Calculated properties

GaAl3N4 (C2/m) / HSE06 / unit cell dimension a 9.564 angstrom / cell parameter along the b axis 2.883 angstrom / lattice constant c 4.996 angstrom / crystal density 5.060 g/cm3 / mean distance to the closest neighbouring atom 2.023 angstrom / β angle of the conventional unit cell 100.0 deg
Sc5AlN6 (P2/m, no. 10) / r2SCAN / unit cell dimension a 5.437 angstrom / cell parameter along the b axis 3.133 angstrom / lattice constant c 7.672 angstrom / crystal density 4.266 g/cm3 / mean distance to the closest neighbouring atom 2.193 angstrom / β angle of the conventional unit cell 90.26 deg
CuC2NH2Br (P-1, no. 2), -1.2% equibiaxial strain in (010) / r²SCAN+D3(BJ) / unit cell dimension a 3.740 angstrom / cell parameter along the b axis 7.011 angstrom / lattice constant c 7.642 angstrom / crystal density 3.300 g/cm3 / mean distance to the closest neighbouring atom 1.445 angstrom / shortest H–neighbor distance in the first coordination shell 1.082 angstrom [experiment: CuC2NH2Br (P-1): a = 3.901, b = 6.928, c = 7.731 Å (120 K, X-ray diffraction, on the paper's own axes)]
CaCuGa2Si (Imm2, no. 44) / r2SCAN / unit cell dimension a 4.041 angstrom / cell parameter along the b axis 4.142 angstrom / crystal density 5.104 g/cm3
NbRhCu4 (F-43m, no. 216), 6 GPa / r2SCAN / unit cell dimension a 6.661 angstrom / crystal density 10.11 g/cm3 / mean distance to the closest neighbouring atom 2.486 angstrom / shortest Rh–neighbor distance in the first coordination shell 2.761 angstrom / longest Rh–X distance (X = first-shell neighbor) 2.884 angstrom / ΔV/V0 -2.698 %
BaSrW2O8 (I-4m2, no. 119) / HSE06 / unit cell dimension a 7.888 angstrom / lattice constant c 7.041 angstrom / crystal density 5.463 g/cm3 / mean distance to the closest neighbouring atom 1.916 angstrom
AlB2PAs2 (Imm2), +3.6% uniaxial strain along [010] / r2SCAN / unit cell dimension a 3.516 angstrom / cell parameter along the b axis 10.94 angstrom / lattice constant c 5.034 angstrom / crystal density 3.937 g/cm3 / mean distance to the closest neighbouring atom 2.104 angstrom / shortest Al–neighbor distance in the first coordination shell 2.307 angstrom
CdZnSSe (P3m1, no. 156), -1.6% equibiaxial strain in (0001) / HSE06 / unit cell dimension a 4.027 angstrom / lattice constant c 20.36 angstrom / crystal density 5.032 g/cm3 / mean distance to the closest neighbouring atom 2.441 angstrom / shortest Cd–neighbor distance in the first coordination shell 2.512 angstrom / longest Cd–X distance (X = first-shell neighbor) 2.647 angstrom
In3Al2GaSb6 (P31m, no. 157), +1.5% equibiaxial strain in (0001) / r2SCAN / unit cell dimension a 7.873 angstrom / lattice constant c 7.351 angstrom / crystal density 5.044 g/cm3 / mean distance to the closest neighbouring atom 2.727 angstrom / shortest Al–neighbor distance in the first coordination shell 2.681 angstrom / longest Al–X distance (X = first-shell neighbor) 2.752 angstrom
InGa3P2Sb2 (P3m1), +1.5% biaxial strain in the (0001) plane / r2SCAN / unit cell dimension a 4.231 angstrom / lattice constant c 13.67 angstrom / crystal density 4.932 g/cm3 / mean distance to the closest neighbouring atom 2.530 angstrom / shortest In–neighbor distance in the first coordination shell 2.576 angstrom / longest In–X distance (X = first-shell neighbor) 2.584 angstrom
InGaN2 (P-4m2, no. 115), 20 GPa / r2SCAN / unit cell dimension a 3.232 angstrom / lattice constant c 4.659 angstrom / crystal density 7.253 g/cm3 / mean distance to the closest neighbouring atom 1.953 angstrom / shortest N–neighbor distance in the first coordination shell 1.911 angstrom / longest N–X distance (X = first-shell neighbor) 2.080 angstrom
CaMg2H6 (P4/mmm), +0.8% biaxial strain in the (110) plane / r2SCAN / unit cell dimension a 3.690 angstrom / lattice constant c 7.849 angstrom / crystal density 1.472 g/cm3 / mean distance to the closest neighbouring atom 1.963 angstrom / shortest H–neighbor distance in the first coordination shell 1.817 angstrom / longest H–X distance (X = first-shell neighbor) 2.107 angstrom